Simulation summary

KAg2SbCl6 (space group R3); LDA (remark: doubtful: it includes the strain energy of another functional's geometry); formation energy -1.03 eV per atom
Cd2InLiSe4 (space group I-42m), +3% equibiaxial strain in (001); LDA; theoretical smallest direct gap 0.830 eV
C12H6Te6 (space group C2/c); r2SCAN+D3(BJ); density 3.571 g/cm³; mean distance to the nearest neighbour 1.419 Å; lattice constant a 22.88 Å; lattice constant c 8.305 Å; β of the conventional cell 100.8 °; mean distance from the Te site to its first shell of neighbours 2.125 Å
C18H10Cl2O2S2 (space group P-1), uniaxially strained by +0.75% along [100]; PET-OMAD-S+D3(BJ) (machine-learned potential); volume 10.6 Å³ per atom [experiment: unstrained C18H10Cl2O2S2 (P-1): volume 11.20 Å³/atom (130 K, diffraction)]
Cu3Ti2 (space group P4/nmm), strained +1.12% in shear between [100] and [001]; r2SCAN; density of states within about 0.2 eV of the Fermi level 0.341 states/eV per atom; spin polarisation near the Fermi level -1.50 %; largest spin moment on one atom 0.360 μB; energy relative to the unstrained cell 0.465 meV/atom; shear stress 0.959 GPa
3R-CCl2Lu2, at 3 gigapascals; HSE06+D3; volume 19.3 Å³ per atom
δ-Ni3Ta, -0.5% equibiaxial strain in (001); r2SCAN; volume 12.0 Å³ per atom [experiment: unstrained Ni3Ta (Pmmn): volume 12.34 Å³/atom (diffraction)]
beta′-AgMg; PBEsol; theoretical band gap 0.00 eV [experiment: band gap 0 eV (metallic, no gap)]
C6Ti5V (space group C2/m), -0.75% equibiaxial strain in (100); TM; density of states within about 0.4 eV of the Fermi level 0.251 states/eV per atom
ordered CuIn0.25Ga0.25Al0.5S2 (space group Amm2); r2SCAN; volume 19.0 Å³ per atom
Fe2GeZr (space group Fm-3m); r2SCAN; density 8.606 g/cm³; mean distance to the nearest neighbour 2.585 Å; lattice constant a 5.969 Å; mean distance from the Zr site to its 8 nearest neighbours 2.585 Å
Ag2Cu3Ru (space group P3m1); r2SCAN; net magnetic moment 0.18 μB per atom
GaIr4Sc5 (space group P4/mmm), keeping the Sc5Co4Ga lattice; PBEsol (remark: doubtful); density of states within about 0.2 eV of the Fermi level 0.213 states/eV per atom
Mn6Te5S (space group R3), +1.6% uniaxial strain along [11-20]; HISS; net magnetic moment 0.00 μB per atom
GaHgIr2 (space group P4/mmm); PBEsol (remark: doubtful: two programs disagree under PBEsol); energy relative to the Fm-3m order -142.3 meV/atom
BaHfS4Sr (space group Cmmm), +1% equibiaxial strain in (001); vdW-DF3-opt2; theoretical band gap 0.74 eV
HfAu4Cd (space group C2/m); HSE06; theoretical band gap 0.00 eV
MoPd7 (space group I4/mmm); PBEsol; bulk modulus 218 GPa
Ag3SnTe4 (space group Pmn2_1); r2SCAN; volume 32.7 Å³ per atom
RhCo5 (space group P-62m); PBEsol; formation energy 0.03 eV per atom
Fe3Hf4Zn (space group P4/mmm); PBEsol; volume 15.5 Å³ per atom
AgAl5CuPt (space group P4mm), keeping the CoPtCuAl5 lattice; r2SCAN; density of states within about 0.2 eV of the Fermi level 0.311 states/eV per atom
CdF2 (space group Pnma), +3% equibiaxial strain in (010); GLLB-SC (remark: doubtful); hole mass (harmonic mean over directions) 3.760 m_e
AcAgO6Te (space group P312); r2SCAN; lattice constant a 5.435 Å; lattice constant c 5.287 Å; density 6.857 g/cm³; mean distance to the nearest neighbour 2.022 Å
BaGe3O4 (space group P-62c); evGW@r2SCAN; theoretical band gap 3.73 eV
ordered Cs0.5Na0.5ZnP (space group P4mm); MACE-MPA-0 (machine-learned potential); volume 25.1 Å³ per atom
CaK2O7Ta2 (space group I4/mmm); PBEsol; volume 14.1 Å³ per atom
Ag2HgO4Si (space group I-4); PBEsol; volume 13.3 Å³ per atom
GeS2 (space group P4_2/nmc), at 3 gigapascals; rVV10; mean electron effective mass 0.18 electron masses
ordered MgS0.5Se0.5 (space group C2/c); r2SCAN; formation energy -1.56 eV per atom
NpAl3 (space group Pm-3m), +1.5% uniaxial strain along [110]; PBEsol (remark: not the ground state); volume 18.8 Å³ per atom
AuCuIn2Ni2 (space group Cmmm); PBEsol; formation energy -0.02 eV per atom